First-principles data

We ran r2SCAN meta-GGA on BePdF₄ [I4̄, #82] and found that its magnetic moment per atom is 0.00 μB per atom.
When TlAlS2 [Pnma] is calculated with r2SCAN+rVV10, the density is 4.97 g/cc and the cohesive energy is 4.06 eV/atom.
We ran r2SCAN, from the optical spectrum on Hf₃InC [Pm3̄m, #221] and found that its ħω_p (Drude) is 3.48 eV.
We ran r2SCAN meta-GGA on Y₂C₂I [C2/c, #15] and found that its density is 5.25 g/cc, its decomposition energy (negative if stable) is 8 meV atom⁻¹, its cohesive energy is 5.77 eV/atom and its electronic density of states at the Fermi level N(E_F) is 0.24 per eV per atom.
When Tl₂Se₂Br [I4/mmm, #139] is calculated with r2SCAN+rVV10, the heat of formation is -0.47 eV/atom.
We ran r2SCAN+rVV10 on Li₂MoO₄ [C2/c, #15] and found that its heat of formation is -2.30 eV/atom. Experiment gives Li2MoO4 (hexagonal, R-3) a formation enthalpy of -1521 kJ/mol.
We ran r2SCAN+rVV10 on BeCdSi₂As₄ [I4̄, #82] and found that its lowest optical phonon frequency at Γ is 77 1/cm and its highest phonon frequency at Γ with the non-analytical term correction is 484 1/cm.
When LaBiO₂Te [Cmcm, #63] is calculated with r2SCAN meta-GGA, the high-frequency dielectric constant is 8.25.
When TiPtGa [P6₃/mmc, #194] is calculated with r2SCAN, from the optical spectrum, the ħω_p (Drude) is 3.59 eV.
We ran r2SCAN meta-GGA on CsVN₂ [Fd3̄m, #227] and found that its density is 4.89 g/cc, its decomposition energy (negative if stable) is -201 meV atom⁻¹ and its cohesive energy is 4.70 eV/atom.
When LiPaN2 [I41/amd] is calculated with r2SCAN meta-GGA, the heat of formation is -1.61 eV/atom.
When Li₂SO₄·H₂O [P2₁, #4] is calculated with r2SCAN meta-GGA, the high-frequency dielectric constant is 2.19, the lowest optical phonon frequency at Γ is 75 1/cm and the highest phonon frequency at Γ with the non-analytical term correction is 3661 1/cm.
When SnF3 [R-3] is calculated with a symmetry test for piezoelectricity, the maximum energy harvesting figure of merit e31,f²/ε is 0.0 GPa, the hydrostatic charge constant (d_h) is 0.0 pC/N, the maximum shear-mode piezoelectric charge coefficient is 0.0 pC/N and the maximum thickness-shear electromechanical coupling coefficient k² is 0.0 %.
We ran DFT (PBEsol) on Li₂MgIrSi [R3m, #160] and found that its density is 6.12 g/cc and its electronic density of states at the Fermi level N(E_F) is 0.16 per eV per atom.
When Sr₄C₁₃P₂ [P3̄, #147] is calculated with r2SCAN+rVV10, from the optical spectrum, the ħω_p (Drude) is 3.34 eV.
We ran r2SCAN meta-GGA on Ti₃IrB₄ [Pmmm, #47] and found that its magnetic moment per atom is 0.00 μB per atom.
When HfN₂ [I4/mcm, #140] is calculated with r2SCAN meta-GGA, the mean atomic volume is 9.7 A^3/atom.
We ran r2SCAN meta-GGA on Th₄Ge₃ [I4̄3d, #220] and found that its density is 10.06 g/cc, its decomposition energy (negative if stable) is 36 meV atom⁻¹, its cohesive energy is 5.82 eV/atom and its electronic density of states at the Fermi level N(E_F) is 0.75 per eV per atom.
We ran r2SCAN meta-GGA on LaMnO₃ [Imma, #74] and found that its heat of formation is -3.01 eV/atom. In experiments on LaMnO3 (Pnma), the formation enthalpy is -1425 kJ/mol (298.15 K, experimental standard enthalpy).
We ran r2SCAN meta-GGA on CaCO₃ [R3m, #160] and found that its mean atomic volume is 11.3 A^3/atom. Measurements on CaCO3 (R-3c) find a volume of 12.26 Å³/atom (diffraction).
We ran r2SCAN+rVV10 on La2ZnAl3 [R-3m] and found that its heat of formation is -0.51 eV/atom.
We ran r2SCAN meta-GGA on Cs₃NaSe₂ [Cmcm, #63] and found that its magnetic moment per atom is 0.00 μB per atom.
When PbV₂O₆ [Cm, #8] is calculated with r2SCAN+rVV10, the magnetic moment per atom is 0.00 μB per atom.
When TlPb2SbTe4 [Cmmm] is calculated with HSE06 hybrid DFT, the calculated energy band gap is 0.50 eV.
We ran DFT (PBEsol) on Ni₃In₂Se₂ [R3̄m, #166] (compare: mixture) and found that its E_g (PBEsol) is 0.00 eV.
We ran PBEsol, Reuss's bound at 300 K on La₃HfBi₅ [P6₃/mcm, #193] and found that its PBEsol-calculated K_Reuss at room temperature is 58.8 GPa.
We ran r2SCAN+rVV10 on CaLu₂Po₄ [P2/m, #10] and found that its electron DOS mass is 0.55 m_e, its electron effective mass in the lightest direction is 0.22 m_e, its largest principal value of the conduction-band effective mass tensor is 2.59 m_e, its vertical energy gap from the conduction band edge to the next band up is 1.35 eV, its m*_DOS,h is 0.48 m_e and its hole effective mass in the lightest direction is 0.26 m_e.
When CsTl₃Te₂ [P3m1, #156] is calculated with r2SCAN+rVV10, the heat of formation is -0.53 eV/atom.
We ran r2SCAN, for the best-conducting or the mean polarisation on MgNiIn₂ [Cmcm, #63] and found that its lowest plasmon energy for the most conductive or the average polarisation is 12.54 eV.
We ran r2SCAN meta-GGA on HfZnAl2 [P4/mmm] and found that its ρ_ph(300 K) along the best-conducting direction (r2SCAN) is 5.65 micro-ohm cm, its ratio of the largest to the smallest principal resistivity calculated with r2SCAN is 1.19, its r2SCAN electron-phonon resistivity at 77 K in the Ziman approximation is 0.78 micro-ohm cm, its r2SCAN phonon-limited TCR at room temperature is 0.383 % per K, its Drude relaxation time at room temperature (r2SCAN) is 22.2 fs and its Drude plasma frequency calculated with r2SCAN is 5.89 eV.
When KNa₇Be₄I₁₆ [P1̄, #2] is calculated with r2SCAN+rVV10, the heat of formation is -1.11 eV/atom.
When GaAlSb₂ [P3m1, #156] is calculated with r2SCAN+rVV10, the heat of formation is -0.21 eV/atom.